{"compound": "Sr2RuAgN", "space_group": "P4/mmm", "method": "HSE06", "atomic volume [Å^3/atom]": 22.5}
{"compound": "rhombohedral MgLu2IrO6", "space_group": "R-3", "method": "r²SCAN+rVV10", "magnetization M [μB per atom]": 0.10}
{"compound": "trigonal SrZnCu2As2", "space_group": "P-3m1", "method": "PBEsol", "remark": "doubtful: the cell is unstable against strain in DFT", "C11 [GPa]": 153.2, "C12 [GPa]": 77.43, "C13 [GPa]": 38.52, "C33 [GPa]": 120.0, "C44 [GPa]": -59.04}
{"compound": "Zr2VAl3", "space_group": "R-3m", "system": "-1.2% uniaxial strain along [0001]", "method": "TM", "magnetization M [μB per atom]": 0.10}
{"compound": "orthorhombic YMoN3", "space_group": "Cmcm", "method": "HSE06", "remark": "without LO-TO splitting", "highest optical phonon frequency at Γ [cm⁻¹]": 975}
{"compound": "tetragonal Ca2Au", "space_group": "I4/mmm", "system": "lattice fixed to that of Ca2Rh", "method": "WC+SOC", "theoretical electronic band gap [eV]": 0.00}
{"compound": "B2 ScZn", "space_group": "Pm-3m", "experiment": "volume 18.80 Å³/atom (diffraction)", "method": "rev-vdW-DF2", "atomic volume [Å^3/atom]": 18.5}
{"compound": "ZrTi2TaGe2", "space_group": "P4mm", "method": "PBEsol", "ρ_0λ within the basal plane [10⁻¹⁶ Ω m²]": 11.09, "ρ_0 × λ (∥ c) [10⁻¹⁶ Ω m²]": 23.43, "Poisson's ratio (Voigt–Reuss–Hill average)": 0.298}
{"compound": "triclinic AuSH", "space_group": "P-1", "method": "rVV10", "remark": "doubtful: it relaxed to a cell whose proportions differ from the given one's by over 8%", "theoretical E_g (direct) [eV]": 1.125}
{"compound": "LaMn2Si2", "space_group": "I4/mmm", "experiment": "net moment 0.688 μB/atom (give or take 0.08, the ferromagnetic component of a canted order, at 3 K, by neutron diffraction, on a powder)", "method": "WC", "magnetization M [μB per atom]": 0.67}
{"compound": "CsK2Ag2H5", "space_group": "C2/m", "method": "HSE06", "remark": "doubtful", "theoretical electronic band gap [eV]": 1.36}
{"compound": "rhombohedral K2TlAsCl6", "space_group": "R3", "method": "rSCAN", "remark": "doubtful: it includes the strain energy of another functional's geometry", "enthalpy of formation [eV/atom]": -1.41}
{"compound": "rhombohedral AgFe2IO6", "space_group": "R3", "method": "HSE06", "remark": "without LO-TO splitting", "highest optical phonon frequency at Γ [cm⁻¹]": 723}
{"compound": "cubic Hf4PdPt3Ge4", "space_group": "P-43m", "method": "PET-MAD-S 1.6 (machine-learned potential)", "K_0 [GPa]": 151}
{"compound": "rhombohedral BaSrPCl", "space_group": "R3m", "method": "PBEsol", "K_0 [GPa]": 32}
{"compound": "Sr2Fe2OS2Cl2", "space_group": "I4/mmm", "system": "+2% uniaxial strain along [001], other dimensions held", "method": "r²SCAN+rVV10", "theoretical electronic band gap [eV]": 0.00}
{"compound": "Ta3W2Co", "space_group": "P4/mmm", "method": "SOGGA", "DOS within ~0.2 eV of E_F [states/eV per atom]": 0.832}
{"compound": "cubic ZrTiMoLi", "space_group": "F-43m", "method": "r²SCAN+D3(BJ)-ATM", "DOS within ~0.2 eV of E_F [states/eV per atom]": 0.675, "average electron speed at the Fermi level [10⁵ m/s]": 3.960, "direction-averaged ω_p [eV]": 4.141, "direction-averaged ρλ [10⁻¹⁶ Ω m²]": 12.00}
{"compound": "trigonal TaCo2As2", "space_group": "P-3m1", "method": "r2SCAN", "DOS within ~0.2 eV of E_F [states/eV per atom]": 0.591}
{"compound": "rhombohedral ordered Mg0.25Hg0.5Zn0.25S", "space_group": "R3m", "method": "PBEsol", "electron effective mass m* [m0]": 0.08}
{"compound": "rhombohedral MoGeO2", "space_group": "R-3m", "method": "SevenNet-0 (machine-learned potential)", "remark": "doubtful: it relaxed to a cell whose proportions differ from the given one's by over 8%; without LO-TO splitting", "highest optical phonon frequency at Γ [cm⁻¹]": 578}
{"compound": "hexagonal Ti2AgZnGa2", "space_group": "P-6m2", "system": "at a pressure of 12 GPa", "method": "OFR2", "DOS within ~0.2 eV of E_F [states/eV per atom]": 0.580}
{"compound": "hexagonal pentacopper silicide (Cu5Si)", "space_group": "P-62m", "method": "r2SCAN", "enthalpy of formation [eV/atom]": -0.05}
{"compound": "Ba2RuZnO6", "space_group": "Fm-3m", "system": "+2% uniaxial strain along [111]", "method": "r2SCAN", "remark": "not the ground state", "theoretical electronic band gap [eV]": 0.00}